Computed values

| Compound | Symmetry | System | Method | Remark | Result | experiment |
|---|---|---|---|---|---|---|
| orthorhombic In3As2Sb | Imm2, No. 44 | (100) facet, slab thickness = 8.9 Å | PBEsol | doubtful: it includes the strain energy of another functional's geometry | surface energy γ 0.5 J m-2 | - |
| monoclinic W3Mo5N8 | Cm, No. 8 | neutral nitrogen vacancy defect (VN) (site 3 of 6), 32-atom supercell | r2SCAN | - | mean radial shift ⟨Δr⟩ of the defect's first neighbours (negative if inward) 0.032 angstrom; maximum host-atom displacement 0.181 angstrom | - |
| trigonal GeSSe | P-3m1, No. 164 | indium on the germanium site (InGe) (next to 6 Se), x_In = 12.5% | r²SCAN+D3(BJ) | - | unit-cell parameter a 3.516 angstrom; unit cell dimension c 12.14 angstrom; ⟨d⟩ from the doped site to its 6 NNs 2.648 angstrom; lattice volume change on a per-atom basis 1.822 % | - |
| tetragonal Ca2AsH | P4/mmm, No. 123 | neutral interstitial arsenic (As(i)), 32-atom supercell | PBE | doubtful: the moment doesn't fit the electron count, so bands are partly filled on this k-mesh | net μ_spin per cell 0.630 μB; highest spin magnetic moment among all atomic sites 0.101 μB | - |
| SnSi3Ge4 | P-43m | neutral Sn vacancy, 32-atom cell, from the pure elements | r2SCAN | - | ΔEf 2.9 eV | - |
| monoclinic MnFe5 | C2/m, No. 12 | (100) facet, slab thickness = 3.4 Å | PBEsol | - | calculated bandgap 0.0 eV | - |
| gamma-CsPbI3 | Pnma, No. 62 | - | revPBE | doubtful: it includes the strain energy of another functional's geometry | ΔEf -1.1 eV atom⁻¹ | formation enthalpy = -538.9 kJ/mol (solution calorimetry in DMSO) |
| InGa2Al3N6 | P31m | - | SevenNet-l3i5+D3(BJ) (machine-learned potential) | - | formation energy referenced to the P3m1 phases of GaAlN2 and InAlN2 -5.635 meV/atom | - |
| monoclinic TaPO | P2_1/c, No. 14 | (010) facet, slab thickness = 5.7 Å | r2SCAN | - | EA 4.7 eV | - |
| hexagonal NaSnP | P6_3mc, No. 186 | - | HSE06@PBE | - | calculated widest band gap in the vicinity of the Fermi level 1.054 eV; calculated HOMO-LUMO energy gap ΔEHL 1.054 eV | optical gap = 0.95 eV (from a Tauc plot for an indirect gap, at an unstated temperature, by diffuse reflectance) |
| tetragonal TiNbO4 | P-42_1m, No. 113 | neutral antisite titanium on the niobium sublattice (TiNb), 24-atom supercell | PBE | - | mean radial shift ⟨Δr⟩ of the defect's first neighbours (negative if inward) -0.011 angstrom; maximum host-atom displacement 0.078 angstrom | - |
| MgZn2-type HfAl2 | - | - | PBEsol | doubtful: the average over energy may be far from the value at the Fermi level itself, and can even change the other way | density of electronic states g(E) within roughly 0.4 eV on either side of the Fermi level 0.356 states/eV per atom | - |
| rock-salt SrSe | Fm-3m | (110) surface, 13.2 Å film | rev-vdW-DF2 | doubtful: it includes the strain energy of another functional's geometry | surface energy γ 0.9 J m-2 | - |
| BiSb3Te6 | Cm | sheet, 1 layer | PBE+D3(BJ) | - | me* 0.10 m_e | - |
| CuAu-ordered AlInAs2 | - | - | LDA | - | V/N 25 Å³/atom | - |
| WMo2 | Fmmm | (001) surface, 13.3 Å film | PW91 | - | density of electronic states g(E) within roughly 0.2 eV on either side of the Fermi level 0.789 states/eV per atom | - |
| 1T-HfS2 | P-3m1, No. 164 | two-dimensional crystal, number of layers: 1 | rev-vdW-DF2 | - | VBM depth below vacuum 6.6 eV | - |
| trigonal CoNiCu | P3m1, No. 156 | (11-20) facet, slab thickness = 5.0 Å | PBE | - | surface energy γ 2.0 J m-2 | - |
| monoclinic Ru2GeSi | P2_1, No. 4 | (100) facet, slab thickness = 14.4 Å | LAK | doubtful: it includes the strain energy of another functional's geometry | surface energy γ 1.7 J m-2 | - |
| tetragonal GaAl2N2As | I-4m2, No. 119 | (100) facet, slab thickness = 8.4 Å | r2SCAN | - | density of electronic states g(E) within roughly 0.2 eV on either side of the Fermi level 0.085 states/eV per atom | - |
| WMoSeTe3 | Pm | - | rev-vdW-DF2 | doubtful | harmonic mean of the directional hole effective masses 1.460 m_e | - |
| monoclinic In5As4Sb | Cm, No. 8 | - | PBEsol | - | calculated HOMO-LUMO energy gap ΔEHL 0.000 eV | - |
| TiSn3Se8 | P-3m1 | Bi substituting for Sn (site 2 of 2), 1 in 9 | LDA | - | substitutional energy 0.9 eV | - |
| Nb2AlN3 | C2/m | (100) surface, 14.0 Å film | PBEsol | - | density of electronic states g(E) within roughly 0.2 eV on either side of the Fermi level 0.349 states/eV per atom | - |